Simulation summary

[DFT-r2SCAN] NaRhTe₂ in R3̄m: computed lowest direct bandgap = 0.913 eV
[DFT (LDA)] SiO2 in C2: computed lowest direct bandgap = 5.987 eV [experiment: SiO2 (P42/mnm): optical gap = 8.75 eV (single crystal, 290 K, optical absorption threshold)]